Calculated properties

GGA-PBEsol predicts that Pt3Ni3Sb2 in P-4m2 has a ΔHf of -0.17 eV/atom.
vdW-DF-cx gives ordered Na0.5Li0.5FeF3 in Amm2 (FM spin arrangement) a ΔHf of -2.39 eV/atom.
r²SCAN predicts that spinel NiCo2O4 in Fd-3m has a ΔHf of -1.27 eV/atom.
PET-MAD-S 1.6 (machine-learned potential) predicts that a sheet of BeSiCTe has a ΔHf of 0.55 eV/atom.
PET-OMAD-S (machine-learned potential) predicts that ordered Sn0.25Si1.25Ge0.5C in P3m1 has a ΔHf of 0.28 eV/atom.
PBE+D3 gives Mg6Zn2PN in P4/mmm (remark: doubtful: it includes the strain energy of another functional's geometry) a ΔHf of -0.11 eV/atom.
GGA-PBE gives Ta2NbN3 in P63/mmc a ΔHf of -1.17 eV/atom.
GGA-PBEsol predicts that SrZnOsO4 in I4mm has a ΔHf of -1.41 eV/atom.
GGA-PBE predicts that Mn4BAs2 in P-62m has a ΔHf of -0.15 eV/atom.
GGA-PBE gives Sn2GePb in Pmm2 a ΔHf of 0.12 eV/atom.
MACE-MPA-0 (machine-learned potential) predicts that Li2MgPb in P63/mmc has a ΔHf of -0.21 eV/atom.
PBE+U gives CaCrSi2O7 in Cmcm a ΔHf of -2.90 eV/atom.
rev-vdW-DF2 gives SnWO5 in Pmma a ΔHf of -1.87 eV/atom.
MACE-MPA-0 (machine-learned potential) gives ScGe2SbSe5 in P3m1 (remark: doubtful: it includes the strain energy of another functional's geometry) a ΔHf of -0.61 eV/atom.
PET-OMat-S (machine-learned potential) predicts that EuGeN2 in P3m1 has a ΔHf of -0.33 eV/atom.
PET-MAD-S 1.6 (machine-learned potential) predicts that InCuF2Cl2 in P4mm (remark: doubtful: it includes the strain energy of another functional's geometry) has a ΔHf of -1.48 eV/atom.
r²SCAN predicts that CsCuH2O2 in C2 (remark: doubtful: it includes the strain energy of another functional's geometry) has a ΔHf of -1.02 eV/atom.
GGA-PBEsol gives ordered Si0.5Ge0.25Sn0.25 in P3m1 a ΔHf of 0.11 eV/atom.
DFT-LDA predicts that VHf2NbO8 in Cmm2 has a ΔHf of -3.42 eV/atom.
PBE+U predicts that FeNi3Zn3O8 in R-3m has a ΔHf of -1.40 eV/atom.
DFT-LDA gives ZrTe5 in Cmcm (remark: doubtful: it includes the strain energy of another functional's geometry) a ΔHf of -0.49 eV/atom.
SevenNet-l3i5 (machine-learned potential) gives CsP4F13 in I-4 a ΔHf of -2.44 eV/atom.
GGA-PBEsol gives ordered Zr0.25Ti0.75Si in Pmmm a ΔHf of -0.60 eV/atom.
PBE+U predicts that Gd2Ni8P in Amm2 has a ΔHf of -0.50 eV/atom.
r²SCAN+rVV10 gives ordered W0.5Mo0.5S2 in P-6m2 a ΔHf of -1.02 eV/atom.
SevenNet-0 (machine-learned potential) predicts that TaVN2 in P3m1 has a ΔHf of -0.96 eV/atom.
SevenNet-0 (machine-learned potential) predicts that TiPdTe4 in P2/m (remark: doubtful: it includes the strain energy of another functional's geometry) has a ΔHf of -0.53 eV/atom.
SevenNet-0 (machine-learned potential) predicts that Nb4BCO2 in P-3m1 has a ΔHf of -1.06 eV/atom.
DFT-LDA predicts that CsGeI3 in P4/mbm (remark: doubtful: it includes the strain energy of another functional's geometry) has a ΔHf of -1.13 eV/atom.
RPBE gives B2 RuGa in Pm-3m a ΔHf of -0.26 eV/atom. Experimentally, it has a formation enthalpy of -70.8 kJ/mol, or -0.367 eV per atom (give or take 0.024, by direct synthesis calorimetry).
PBE+D4 gives ordered AlAs0.5Sb0.5 in P3m1 a ΔHf of -0.22 eV/atom.
MS2 gives HfSnSi2O8 in I-4m2 a ΔHf of -2.83 eV/atom.